First-principles data

RuPdGaAl (space group Pmmm), neutral Pd vacancy, 32-atom cell by r²SCAN => density of states within about 0.4 eV of the Fermi level 0.267 states/eV per atom
Mg2CdSe2Te (space group Cmc21), (100) surface, 19.6 Å film by HSE06 => calculated band gap 3.00 eV
SnSe5 (space group C2/m), Pb substituting for Sn, 1 in 6 by LDA (remark: doubtful: it includes the strain energy of another functional's geometry) => substitution energy 0.97 eV
AlGa$_2$N$_3$ (space group P$\bar{4}$m2) by r²SCAN => lattice constant a 3.153 Å, lattice constant c 13.34 Å
Ag$_2$TeS$_3$ (space group Cc) by r²SCAN => volume 23.7 Å³ per atom [measured: volume 22.90 Å³/atom (diffraction)]
TaNb2Mo3 (space group Cmmm), (010) surface, 6.9 Å film by PBEsol => density of states within about 0.2 eV of the Fermi level 1.035 states/eV per atom
In$_2$MgSiN$_4$ (space group I$\bar{4}$2m) by PBEsol => mean electron effective mass 0.18 electron masses
InCuTe$_2$(100) surface (space group Pmn2$_1$), 4.4 Å slab by PBEsol => ionization potential 4.92 eV